BaFe4O7 in C2/c, no. 15 | r2SCAN+U | volume: 15.7 A^3/atom [lab value: BaFe4O7 (P63/m): volume = 13.27 Å³/atom (diffraction)]
MgThN2 in Pnma, no. 62 | DFT (r2SCAN) | volume: 13.9 A^3/atom
CdZnO2 in P-4m2, no. 115 | DFT (r2SCAN) | volume: 13.9 A^3/atom
Cr2SeSI2 in P21/m | r2SCAN+rVV10 | volume: 26.6 A^3/atom
Mg5Au4Al11 in C2/m, no. 12 | DFT (r2SCAN) | volume: 18.1 A^3/atom
MnNbP2O6 in P-1 | r2SCAN+U+rVV10 | volume: 12.3 A^3/atom
AgCuF4 in P21, no. 4 | DFT (r2SCAN) | volume: 13.0 A^3/atom
BaRuF6 in R-3, no. 148 | DFT (r2SCAN) | volume: 14.2 A^3/atom
Cs2KAu3Bi2 in P21/m, no. 11 | DFT (r2SCAN) | volume: 38.4 A^3/atom
BaMnSc2S5 in Pbam | DFT (r2SCAN) | volume: 22.5 A^3/atom
Sc2Ti3IrO12 in P2, no. 3 | r2SCAN+U | volume: 11.0 A^3/atom
YScF6 in Pmn21, no. 31 | DFT (r2SCAN) | volume: 11.5 A^3/atom
TiRuTeO7 in P63mc | r2SCAN+rVV10 | volume: 13.2 A^3/atom
CaC2 in P2/m, no. 10 | DFT (r2SCAN) | volume: 16.7 A^3/atom [lab value: CaC2 (P-1): volume = 16.32 Å³/atom (diffraction)]
Hf2TiO6 in Pbcn, no. 60 | DFT (r2SCAN) | volume: 11.4 A^3/atom
GeSbAsSe5 in P-1 | r2SCAN+rVV10 | volume: 26.9 A^3/atom